Calculations on SnTaSi₄CGe₅ (R3, no. 146) with mTASK yield a mean density of states in a window of roughly ±0.4 eV centred on E_F of 0.316 states/eV per atom.
With r²SCAN, we obtain for Al₂CuNiIr₂ (P4mm, no. 99) (uniaxial strain ε = -2.4% along [110]) an avg. transverse strain ε_T of 0.725 %.
With LDA, we obtain for AlSrBa₂O (P4/mmm, no. 123) a bulk modulus B_0 of 44 GPa.
With r²SCAN, we obtain for TiSiGe (Fdd2, no. 43) (uniaxial strain ε = +3% along [100]) a distance from Si to its farthest first-shell neighbor of 2.904 Å and an avg. transverse strain ε_T of -0.367 %.
With B1WC, we obtain for ordered Sr₀.₈Ca₀.₂O (I4/m, no. 87) a calculated VBM–CBM gap of 4.67 eV.
With PBEsol, we obtain for CdLa2MnO6 (R3) (R3 order with 57% unlike pairs) an average volume per atom of 13.0 A^3/atom.
With HSE06, we obtain for Ta2TiSi2C5 (P3m1) (at 20 GPa) a mean density of states in a window of roughly ±0.2 eV centred on E_F of 0.230 states/eV per atom.
Calculations on MoPtGa (Cmmm) with PBEsol yield a Debye characteristic temperature from elastic data of 271.0 K.
Calculations on ordered In₀.₅Ga₁.₅Al₂NAs₃ (Cm, no. 8) (lattice fixed to that of InGa₃Al₄N₂P₆) with optB88-vdW yield a mean density of states in a window of roughly ±0.4 eV centred on E_F of 0.075 states/eV per atom.
Calculations on PbCdSe2 (C2/m) (on the lattice of PbHgSe2) with HSE06 yield a calculated VBM–CBM gap of 0.67 eV.
Calculations on YAgPo₂ (R-3m, no. 166) with PBEsol yield an average volume per atom of 29.9 A^3/atom.
With PET-OMat-S (machine-learned potential), we obtain for NiIrRu₄ (P3m1, no. 156) a bulk modulus B_0 of 281 GPa.
Calculations on In₈NAs₇ (R3, no. 146) (+3% [1-100]/[0001] shear strain) with PBEsol yield a calculated VBM–CBM gap of 0.00 eV.
With PET-OMat-S (machine-learned potential), we obtain for Co₆Rh (C2/m, no. 12) (+0.5% (001) biaxial strain) a strain energy per atom of 0.590 meV atom⁻¹ and a direction-averaged in-plane stress σ_ip (positive for tension) of 1.680 GPa.
Calculations on Ru2ZnGa (I4/mmm) with r²SCAN (remark: doubtful: it includes the strain energy of another functional's geometry) yield an enthalpy of formation of 0.01 eV per atom.
Calculations on CaPt2As (I-42d) with HSE06 yield an average volume per atom of 25.3 A^3/atom.
With LDA, we obtain for Bi₃La₆PS₂ (C2/m, no. 12) a mean density of states in a window of roughly ±0.4 eV centred on E_F of 0.368 states/eV per atom.
Calculations on cubic ZrN with HSE06 yield a c44 of 131.5 GPa, a Poisson's ratio (Hill) of 0.251, a longitudinal wave velocity of the polycrystalline aggregate of 8.188 km/s, a polycrystalline transverse sound velocity of 4.721 km/s and a Debye characteristic temperature from elastic data of 684.1 K. Measurements on it find a C44 of 138 GPa (295 K, neutron scattering), a Poisson's ratio of 0.25 and a Debye temperature of 515 K (B1, calorimetric, computed per mole of metal atoms only, low-temperature specific heat).
With HSE12+SOC, we obtain for AlHg₂LiSe₄ (I-4, no. 82) (remark: without LO-TO splitting) a highest optical phonon frequency at Γ of 368 cm-1.
Calculations on C₇H₃F₂N (P2₁/m, no. 11) with GW (G0W0@PBE) yield a calculated VBM–CBM gap of 5.92 eV.
With r2SCAN-L, we obtain for ordered GeS₀.₂₅Se₀.₅Te₀.₂₅ (R3m, no. 160) an enthalpy of formation of -0.15 eV per atom.
Calculations on Co₃Ti (Fm-3m, no. 225) with AM05+SOC yield a magnetization M of 0.87 μB per atom.
Calculations on NiSiP₂ (P-4m2, no. 115) with GAM (remark: without LO-TO splitting) yield a highest optical phonon frequency at Γ of 533 cm-1.
Calculations on RuCuI₆ (C2/m, no. 12) with r2SCAN+D3(BJ) yield an average volume per atom of 32.0 A^3/atom.
Calculations on In₂Co₂Rh₄BC (I4/mmm, no. 139) with WC yield a mean density of states in a window of roughly ±0.2 eV centred on E_F of 0.569 states/eV per atom, a spin polarisation of the electronic states near the Fermi level of -48.28 % and a maximum local spin moment of 0.466 μ_B.
Calculations on Al₄CuNi₂Pt (P4mm, no. 99) with HSE06 yield a calculated VBM–CBM gap of 0.00 eV.
With PBEsol, we obtain for Na2ScBiSe2S2 (P2/m) (+0.5% biaxial strain in the (001) plane) an average volume per atom of 23.2 A^3/atom.
With MACE-MPA-0+D3(BJ) (machine-learned potential), we obtain for HfCu₂Cs₂Se₄ (P2, no. 3) (C222 atomic arrangement with 100% mixed pairs) an average volume per atom of 28.1 A^3/atom.
Calculations on HgPb₅S₃Te₃ (P3m1, no. 156) with r²SCAN yield a direction-averaged hole mass m_h (harmonic mean) of 0.515 mₑ and a median photon energy hν for optical transitions of 2.531 eV.
Calculations on PdBr2 (Pa-3) with HSE06 yield an average volume per atom of 22.4 A^3/atom. In the lab, PdBr2 (C2/c) shows a volume of 27.39 Å³/atom (diffraction).
With EAM (force field), we obtain for NiTa₇ (I4/mmm, no. 139) (at 1.5 GPa) an average volume per atom of 17.0 A^3/atom.
With PBEsol+D3(BJ), we obtain for ordered MgSe₀.₅S₀.₅ (P-4m2, no. 115) a calculated smallest direct gap of 2.816 eV.